Calculated properties

trigonal manganese disulfate (space group P-3) was studied in r2SCAN+U+rVV10 (remark: the magnetic order is undecided), where its largest atom-resolved magnetic moment equals 2.67 Bohr magnetons, its saturation magnetisation μ_0M_s equals 0.27 T and its energy by which FM order is favored over the best competing order equals 0.0 meV per magnetic atom.
Within r2SCAN+rVV10, monoclinic Li2GeSe3 (space group P21/c) is found to have a G-modulus of 13 GPa and an elastic modulus (E) of 33 GPa.
The (110) face of tetragonal vanadia (space group P42/m) was studied in DD-RSH-CAM, as a correction to r2SCAN+rVV10, where its ionisation energy (DD-RSH-CAM) equals 9.95 eV and its depth of the DD-RSH-CAM conduction band minimum below the vacuum level equals 6.16 eV. Experiment gives V2O5 (Pmmn) an electron affinity of 6.46 eV.
tetragonal Ta9W12SnBi (space group P4mm) was studied in r2SCAN, where its ρ equals 16.95 g/cm³, its E_hull (compound itself excluded from the hull) equals 44 meV atom⁻¹, its crystal binding energy relative to isolated atoms equals 7.57 eV/atom and its D(EF) equals 0.44 per eV per atom.
Within r2SCAN+U+rVV10, Fe2O3 (space group C2/m) is found to have a B0 of 166 GPa. Measurements on Fe2O3 (corundum type, R-3c) find a bulk modulus of 225 GPa (Birch-Murnaghan fit, K' fixed at 4).
Within r2SCAN+D4, hexagonal LaSiC6 (space group P6/mmm) is found to have a net magnetization of 0.00 μB per atom.
Within r2SCAN+rVV10, AgIn3As2S2 (space group P-4m2) is found to have a formation energy per atom of -0.43 eV/atom.
The (100) surface of Ti11N13 (space group Fmmm) was studied in r2SCAN, where its workfunction equals 3.41 eV.
Within r2SCAN, orthorhombic Li2HgSiO4 (space group Pnma) is found to have a ρ of 5.65 g/cm³, an E_hull (compound itself excluded from the hull) of 21 meV atom⁻¹ and a crystal binding energy relative to isolated atoms of 4.59 eV/atom.
trigonal LuSbBr3 (space group P-3) was studied in HSE06 with spin-orbit coupling, where its Eg,dir − Eg (HSE06+SOC) equals 0.00 eV and its SOC-induced band gap narrowing (HSE06) equals 0.31 eV.
Within a learned potential, at 300 K with vibrations, on a structure that the potential relaxed and DFT didn't, Ni2GeSi (space group Pmn21) is found to have a finite-temperature volume V at 300 K (MLIP, vibrations included) of 12.67 Å3/atom.
Within LDA, the (011) face of orthorhombic Hf3ZrO6 (space group Cmm2) is found to have a surface energy of 2.07 J/m2.
The (0001) face of rhombohedral Nb2W7C8O2 (space group R3m) was studied in r2SCAN, where its surface energy equals 2.88 J/m2.
Within r2SCAN, HoPdGa2 (space group Cmcm) (remark: 4f levels left out) is found to have a theoretical bandgap energy of 0.00 eV.
Within r2SCAN, rhombohedral GaAlF6 (space group R-3) is found to have a theoretical bandgap energy of 7.41 eV.
Within r2SCAN, orthorhombic Pt3Cd7 (space group Imm2) is found to have a ρ of 10.30 g/cm³ and an E_hull (compound itself excluded from the hull) of 46 meV atom⁻¹.
Within r2SCAN, triclinic Bi3SnTa3WO16 (space group P-1) is found to have a formation energy per atom of -2.33 eV/atom.
Within r2SCAN+rVV10, CuAlSiTe4 (space group Pc) is found to have a net magnetization of 0.00 μB per atom.
Within r2SCAN, monoclinic NiRuSi2 (space group P21) is found to have a ρ of 7.47 g/cm³, an E_hull (compound itself excluded from the hull) of -4 meV atom⁻¹, a crystal binding energy relative to isolated atoms of 5.66 eV/atom and a D(EF) of 0.10 per eV per atom.
monoclinic BiMgZnO2(AsO4) (space group P21/m) was studied in DD-r2SCANH with spin-orbit coupling, where its theoretical bandgap energy equals 5.29 eV.
monoclinic Pm2Mo3O12 (space group C2/c) was studied in HSE06 (remark: 4f moments left out), where its net magnetization equals 0.00 μB per atom.
The (12-3) face of monoclinic Cu2ZnGeO4 (space group P2/c) was studied in r2SCAN, where its surface energy equals 1.05 J/m2.
monoclinic InGa3O6 (space group Cm) was studied in r2SCAN+rVV10, where its G-modulus equals 55 GPa and its elastic modulus (E) equals 128 GPa.
Within r2SCAN, K2NiF4-type C2S is found to have a B0 of 172 GPa. In the lab, Ca2SiO4 (P21/c) shows a bulk modulus of 103 GPa (powder).
rhombohedral lead metagermanate (space group R-3) was studied in r2SCAN, where its formation energy per atom equals -1.65 eV/atom.
Na3VSe4 (space group Pnma) was studied in r2SCAN+rVV10, where its ρ equals 3.61 g/cm³, its E_hull (compound itself excluded from the hull) equals 11 meV atom⁻¹ and its crystal binding energy relative to isolated atoms equals 3.46 eV/atom.
Within r2SCAN, triclinic TlDy15O23(O2) (space group P1) is found to have an E_hull (compound itself excluded from the hull) of 37 meV atom⁻¹.
Within r2SCAN+rVV10, a neutral silver monovacancy in orthorhombic Cs6Ag3Ta2SbTe8Se4 (space group Fddd) (Ag-rich regime) is found to have a defect formation energy of 1.12 eV.
orthorhombic Ca5Ga6O14 (space group Cmc21) was studied in r2SCAN, where its net magnetization equals 0.00 μB per atom.
hexagonal Sr2BeSiH2 (space group P63/mmc) was studied in HSE06, where its theoretical bandgap energy equals 0.00 eV.
monoclinic Mg2SnSiN4 (space group Pc) was studied in r2SCAN+rVV10, where its net magnetization equals 0.00 μB per atom.
LiBe2InTe4 (space group I-42m) was studied in r2SCAN+rVV10, where its G-modulus equals 22 GPa and its elastic modulus (E) equals 56 GPa.